First-principles data

When In5GaAlP7 (space group R3m, rhombohedral) (biaxially strained by +2.4% in the (0001) plane, cell otherwise fixed) is calculated with HSE06, the computed band gap is 1.24 eV.
When CrPS3 (space group C2/m, monoclinic) is calculated with LDA, the computed band gap is 0.00 eV.
When MgSn2Cl6 (space group C2/m, monoclinic) is calculated with HSE06, the computed band gap is 3.84 eV.
We ran PBEsol0 on Be8CoIrAl2 (space group P-4m2, tetragonal) (uniaxial strain ε = +1% along [100]) (remark: doubtful: the k-points may have missed a band edge, or a crossing of bands) and found that its computed band gap is 1.30 eV.
We ran r2SCAN on PdCu4 (space group P42/m, tetragonal) (biaxially strained by +2.4% in the (001) plane, cell otherwise fixed) and found that its computed band gap is 0.00 eV.
We ran r2SCAN on Mg2TiO4 (space group Imma, orthorhombic) and found that its computed band gap is 3.80 eV.
We ran PBE0-1/3 on Ag2GeS2Te (space group Imm2) and found that its computed band gap is 2.24 eV.
When ordered In0.5Ga0.375Al0.125As (space group P-4m2, tetragonal) (uniaxial strain ε = +3% along [110]) is calculated with HSE06, the computed band gap is 0.72 eV.
We ran HSE06@PBE on ordered ZnGa1.5Al0.5O4 (space group R-3m, rhombohedral) (+1.8% shear, axes [1-100] and [0001]) and found that its computed band gap is 4.66 eV.
We ran BEEF-vdW on Hf3Ti2S5Se5 (space group Cm) (-3% biaxial strain in the (010) plane) (remark: doubtful: the gap is so narrow that the bands may be crossed or inverted) and found that its computed band gap is 0.05 eV.
We ran r2SCAN on ordered Hf0.5Zr0.5Ta0.5Nb0.5Sn (space group C2, monoclinic) and found that its computed band gap is 0.00 eV.
We ran MS0 on Ti3GeN2 (space group P63/mmc, hexagonal) and found that its computed band gap is 0.00 eV.
We ran DD-r2SCANH on HgI (space group I4/mmm, tetragonal) and found that its computed band gap is 2.66 eV. As measured, it has a band gap of 2.37 eV (at 300 K, by optical absorption, on a single crystal).
We ran LDA on ordered Mg0.25Hg0.25Zn0.5Te (space group Aem2, orthorhombic) and found that its computed band gap is 0.61 eV.
We ran HSE06 on ordered Mg0.2Hg0.4Zn0.4Te (space group R3m, rhombohedral) (ordered, space group R3m, 29% unlike pairs) and found that its computed band gap is 0.88 eV.
When AlGaTe2 (space group P4/nmm) (-1.5% biaxial strain in the (001) plane, other dimensions held) is calculated with HSE06, the computed band gap is 0.00 eV.
We ran PBEsol+SOC on HfMn2AsP (space group P4/nmm, tetragonal) and found that its computed band gap is 0.00 eV.
When DyCu2Pb (space group Fm-3m, cubic) is calculated with HSE06, the computed band gap is 0.00 eV.
When MnFe3Te4 (space group P-42m, tetragonal) is calculated with rev-vdW-DF2+SOC, the computed band gap is 0.00 eV.
When MnIr3Ga4 (space group Im-3m) is calculated with PBEsol (remark: not the ground state), the computed band gap is 0.00 eV.
We ran HSE06 on La3NbO7 (space group Cmcm, orthorhombic) (+1.2% shear, axes [001] and [100]) and found that its computed band gap is 4.47 eV. In experiments on unstrained La3NbO7 (phase not stated), the band gap is 3.9 eV (powder).
We ran MS1 on Sr2Au6Pb (space group Fm-3m) and found that its computed band gap is 0.00 eV.
When ordered Mg0.5Cd0.5S (space group P4/mmm, tetragonal) is calculated with HSE06, the computed band gap is 1.23 eV.
When ZnHF (space group Pmn21, orthorhombic) (at the lattice parameters of MgHF) is calculated with HSE06, the computed band gap is 3.28 eV.
We ran HISS on SiTe (space group C2, monoclinic) (uniaxial strain ε = +1% along [100]) and found that its computed band gap is 0.95 eV. As measured, unstrained SiTe (amorphous) has an optical gap of 1.24 eV (mobility edge to mobility edge transition, pump-probe reflectivity).
When Bi2SiN2O2 (space group P-3m1) is calculated with HSE06, the computed band gap is 1.88 eV.
We ran SOGGA on Chevrel-phase Mo3S4 and found that its computed band gap is 0.00 eV. In experiments on it, the band gap is 0 eV (Mo6PbS8 type, a metal, no gap).
When ScZn3AlO6 (space group R3m, rhombohedral) (at p = 4.5 GPa) is calculated with HSE06, the computed band gap is 3.96 eV.
We ran r2SCAN on CaGeO3 wollastonite (space group P-1) and found that its computed band gap is 4.18 eV.
We ran HSEsol+SOC on Ti3TaC3 (space group Cmcm) (+1.6% biaxial strain in the (010) plane) and found that its computed band gap is 0.00 eV.
When Nb3VRh4 (space group I4/mmm, tetragonal) is calculated with PBEsol, the computed band gap is 0.00 eV.
When W (space group Pm-3n) (-1.5% uniaxial strain along [110]) is calculated with MS1, the computed band gap is 0.00 eV. In experiments on unstrained W (β, Pm-3n), the band gap is 0 eV (a metal, no gap).